{"compound": "Sr3InO", "space_group": "Pm-3m", "method": "BEEF-vdW", "lowest optical phonon at the zone centre (negative if imaginary) [cm⁻¹]": 79.95}
{"compound": "Zr2AgGa", "space_group": "Pmm2", "method": "DFT (PBEsol)", "remark": "without LO-TO splitting", "top optical phonon [cm-1]": 214}
{"compound": "LaYCo", "space_group": "Immm", "system": "at 4 GPa", "method": "DFT (r2SCAN)", "remark": "doubtful: the average over energy may be far from the value at the Fermi level itself, and can even change the other way", "density of states within about 0.2 eV of the Fermi level [states/eV per atom]": 0.805}
{"compound": "Ag2CdS4", "space_group": "I41/a", "method": "DFT (PBEsol)", "shear modulus (Hill average) [GPa]": 19.06, "Young's modulus (Hill average) [GPa]": 52.28, "elastic constant C11 [GPa]": 89.51, "elastic constant C12 [GPa]": 41.25, "elastic constant C13 [GPa]": 62.30, "elastic constant C33 [GPa]": 121.3}
{"compound": "AuRhSe2", "space_group": "R-3m", "method": "PET-OMAD-S (machine-learned potential)", "volume [Å³/atom]": 21.3}
{"compound": "tripotassium orthovanadate (K3VO4)", "space_group": "I-42m", "system": "ε_biax = -1% in the (001) plane", "method": "LC-ωPBE", "calculated band gap [eV]": 10.63}
{"compound": "MgCu2SiSTe3", "space_group": "Cm", "method": "DFT (r2SCAN)", "calculated smallest direct gap [eV]": 1.199}
{"compound": "TaRhPtMn", "space_group": "I-4m2", "method": "DFT (PBEsol)", "density of states within about 0.4 eV of the Fermi level [states/eV per atom]": 0.724, "shear modulus (Hill average) [GPa]": 120.4, "Young's modulus (Hill average) [GPa]": 308.8, "highest zone-centre vibration of the computed cell [cm⁻¹]": 234.6, "largest spin moment on one atom [μB]": 2.803, "Poisson's ratio (Hill average)": 0.282}
{"compound": "HfSeTe", "space_group": "P3m1", "method": "DFT-LDA", "density of states within about 0.2 eV of the Fermi level [states/eV per atom]": 0.267, "mean Fermi velocity [10⁵ m/s]": 4.650}
{"compound": "zincblende indium monoantimonide", "expt.": "thermal conductivity 0.17 W/(cm K) (cubic, 300 K)", "method": "DFT (r2SCAN)", "mean lattice thermal conductivity at 300 K [W/(m K)]": 16.02, "mean lattice thermal conductivity at 300 K with a single isotope of each element [W/(m K)]": 16.13}
{"compound": "ZrTiSnS6", "space_group": "P3m1", "method": "r2SCAN+D3(BJ)", "lowest optical phonon at the zone centre (negative if imaginary) [cm⁻¹]": 24.10}
{"compound": "Ge5SnS5Te", "space_group": "P3m1", "system": "ε_biax = -1.2% in the (0001) plane", "method": "rVV10", "volume [Å³/atom]": 24.8}
{"compound": "Ba2PbO4", "space_group": "Pbam", "expt.": "Ba2PbO4 (I4/mmm): volume 17.44 Å³/atom (diffraction)", "method": "HSE12", "volume [Å³/atom]": 17.5}
{"compound": "ScCuSn", "space_group": "P63mc", "method": "PET-OMAD-S (machine-learned potential)", "volume [Å³/atom]": 18.5}
{"compound": "Al3PBi2", "space_group": "P3m1", "method": "DFT (r2SCAN)", "density of states within about 0.2 eV of the Fermi level [states/eV per atom]": 0.025}
{"compound": "Co2TaSi3", "space_group": "P-4m2", "method": "MVS", "density of states within about 0.2 eV of the Fermi level [states/eV per atom]": 0.395}
{"compound": "ordered TiPtNiIn0.5Al0.5", "space_group": "P-4m2", "system": "under 6 GPa pressure", "method": "DFT (r2SCAN)", "lattice constant a [Å]": 4.193, "lattice constant c [Å]": 6.466, "density [g/cm³]": 10.88, "mean distance to the nearest neighbour [Å]": 2.600, "shortest distance from Pt to its first shell of neighbours [Å]": 2.568, "longest distance from Pt to its first shell of neighbours [Å]": 2.965}
{"compound": "Pt4ZnGe2", "space_group": "P4/mmm", "method": "DFT (PBEsol)", "volume [Å³/atom]": 15.4}
{"compound": "Sc2Ni2Si", "space_group": "Immm", "system": "-1.5% biaxial strain in the (001) plane", "method": "DFT (PBEsol)", "density of states within about 0.2 eV of the Fermi level [states/eV per atom]": 0.827, "energy relative to the unstrained cell [meV/atom]": 5.769, "mean in-plane stress, positive in tension [GPa]": -4.136}
{"compound": "ordered Sc0.25Ga0.25Al0.5N", "space_group": "P-42m", "system": "ε_biax = +0.5% in the (001) plane", "method": "PET-MAD-S 1.6+D3(BJ) (machine-learned potential)", "mean lattice thermal conductivity at 300 K [W/(m K)]": 82.67, "lattice thermal conductivity across the c axis at 300 K [W/(m K)]": 83.74, "lattice thermal conductivity along the c axis at 300 K [W/(m K)]": 80.53, "mean lattice thermal conductivity at 300 K with a single isotope of each element [W/(m K)]": 84.99}
{"compound": "ordered InAs0.25Sb0.75", "space_group": "P3m1", "method": "DFT (PBEsol)", "volume [Å³/atom]": 33.0}
{"compound": "YCu4Zn2", "space_group": "I4/mmm", "system": "ε_biax = +0.75% in the (001) plane", "method": "DFT (PBEsol)", "remark": "without LO-TO splitting", "top optical phonon [cm-1]": 279}
{"compound": "Heusler YAu2In", "space_group": "Fm-3m", "method": "PBEsol+SOC", "remark": "doubtful", "mean Fermi velocity [10⁵ m/s]": 8.113}
{"compound": "LaAlF6", "space_group": "Fm-3m", "method": "PET-MAD-S 1.6 (machine-learned potential)", "lowest optical phonon at the zone centre (negative if imaginary) [cm⁻¹]": -49.33}